Calculated properties

Al2RhLi (Fm-3m, No. 225), under biaxial strain of +2% in the (001) plane | PET-OMat-S (machine-learned potential) | minimum optical phonon frequency ω_min at the Γ point (imaginary modes negative) 188.3 cm-1
SnPbI4 (R-3m, No. 166), +1.5% biaxial strain in (0001), no Poisson relaxation | HSE06 | theoretical lowest direct band-gap energy E_dir 2.569 eV
Mo2SSe3, sheet, +2.25% biaxial strain in its plane | PBE+rVV10L (remark: doubtful) | CBM depth below vacuum 4.03 eV
ZrTa3Nb4N8 (P3m1), +1.5% biaxial strain in the (0001) plane | WC | DOS within ~0.4 eV of E_F 0.257 states/eV per atom
potassium hexafluoromolybdate(III) (Fm-3m, No. 225), under an applied pressure of 10 GPa | LDA | largest on-site spin moment 2.244 μ_B
Mg3ZnO4 (Pm-3m), +2% biaxial strain in the (001) plane, other dimensions held | LDA | energy relative to the unstrained structure 8.956 meV atom⁻¹ | mean in-plane stress σ_∥ (positive = tensile) 7.246 GPa
hcp nickel, under biaxial strain of -1.6% in the (11-20) plane | PBEsol | mean atomic volume 10.2 Å^3/atom [experiment: unstrained Ni (Fm-3m): volume = 10.94 Å³/atom (diffraction)]
Zr2Ti2Hf3Si5 (C2), at 6 GPa | PET-MAD-S 1.6 (machine-learned potential) | mean atomic volume 16.8 Å^3/atom